Pt2Mo-type Ni2V (Immm, No. 71), +2% uniaxial strain along [001] | r²SCAN+rVV10 | volume per atom 11.1 Å^3/atom; vs measured: unstrained Ni2V (Immm): volume = 11.57 Å³/atom (diffraction)
PtNb (Amm2, No. 38), +1% uniaxial strain along [001] | hybrid DFT (HSE06) | volume per atom 16.5 Å^3/atom
ZnCuY2Sb2O2 (P-4m2, No. 115) | DFT (r2SCAN) | volume per atom 19.0 Å^3/atom
Sn4S6SeTe (R3m, No. 160) | B1WC | volume per atom 24.5 Å^3/atom